{"compound": "cubic molybdenum dinitride", "space_group": "Fd-3m, cubic", "method": "r2SCAN meta-GGA", "bulk elastic modulus [GPa]": 118, "measured": "MoN2 (3-layer polytype, R3m): bulk modulus = 77 GPa (powder, 300 K, synchrotron XRD in diamond-anvil cell)"}